First-principles data

With DFT-r2SCAN, we obtain for a boron substitutional on silicon (site 1 of 7) in GeSi7 [Pm] (substituted fraction x = 1/28) an a of 6.324 Å, a b lattice parameter of 3.801 Å, a c lattice constant of 6.609 Å, an average of the 4 shortest interatomic distances from the doping site of 2.084 Å and a ΔV_atom/V_atom of -2.822 %. With DFT-PBEsol, we obtain for neutral interstitial silicon in CdSiMoO6 [P312] (cell size N_atoms = 27) (remark: doubtful) a total magnetization of the cell of 4 μ_B and a largest atomic spin magnetic moment of 1.057 μ_B. Calculations on a neutral missing tellurium atom (site 4 of 4) in a sheet of SnGeBi4Se4Te4 (28-atom simulation cell, with respect to the elemental phases) with PET-OMat-S+D3(BJ) (machine-learned potential) yield a ΔEf of 1.87 eV. Calculations on a sheet of W2S3Se [Cm] (1 layer) with DFT-PBEsol (remark: doubtful) yield an electron affinity of 3.69 eV. With r2SCAN+D3(BJ)-ATM, we obtain for an atomically thin sheet of Al2InGaTeSe3 [Cm] (4-layer-thick film) a cleavage energy Ecl of 0.21 J m⁻². With MACE-MPA-0+D3(BJ) (machine-learned potential), we obtain for a (11-20)-oriented 2H delafossite CuInO2 surface (6.6 Å thin film) a surface energy σ of 1.09 J m⁻². With DFT-PBE, we obtain for a (0001)-oriented Ti3Se4 surface [P6_3/m] (7.1 Å thin film) a nearest-neighbor distance averaged over all atoms of 2.477 Å, a slab thickness d between the centres of the outermost atoms of 6.247 Å and a minimum distance between any two atoms of 2.440 Å. Calculations on the (001) surface of rock-salt LaAs [Fm-3m] (6.1 Å film) with DFT-r2SCAN yield an electron affinity of 3.37 eV. Calculations on a nitrogen substitutional on oxygen (3-fold site) in Au2ZnSiO4 [P-3m1] (25% N doping) with PBE+D3(BJ) yield an a of 2.912 Å, a c lattice constant of 12.35 Å, an average of the 3 shortest interatomic distances from the doping site of 1.853 Å and a ΔV_atom/V_atom of -9.747 %. Calculations on a (11-20)-oriented GaAlNAs surface [P3m1] (7.1 Å thin film) with DFT-PBEsol yield a calculated lowest direct bandgap of 0.507 eV. With DFT-r2SCAN, we obtain for the (010) surface of ZrTiSi2 [P21/m] (7.4 Å film) a work function of 3.69 eV. As measured, MgZnO2 (alloy, P63mc) has a band gap of 4.5 eV (film). Calculations on MgZnO2 [R-3m] with HSE06@PBE yield a calculated lowest direct bandgap of 5.151 eV. Calculations on L10 CuPd [P4/mmm] with WC yield a direction-averaged Drude plasma frequency of 5.710 eV, an ab-plane unscreened plasma frequency of 5.738 eV, an unscreened plasma frequency along c of 5.651 eV, a directionally averaged resistivity–mean free path product of 9.283 10⁻¹⁶ Ω m², an in-plane ρλ product of 9.174 10⁻¹⁶ Ω m² and a ρλ along the c-axis of 9.509 10⁻¹⁶ Ω m². With revPBE, we obtain for a neutral missing fluorine atom (next to 1 Mn and 2 Ni) in MnNiF4 [Cmmm] (cell size N_atoms = 24) a calculated largest energy gap near the Fermi level of 0.545 eV and a calculated E_gap (HOMO-LUMO) of 0.545 eV. Calculations on the (11-20) surface of SnSi3 [R3m] (4.1 Å film, hydrogen-capped) with HSE06@PBE yield a calculated lowest direct bandgap of 2.693 eV. With DFT-PBE, we obtain for a (0001)-oriented α-Bi surface (3.9 Å thin film) an electron affinity of 4.14 eV.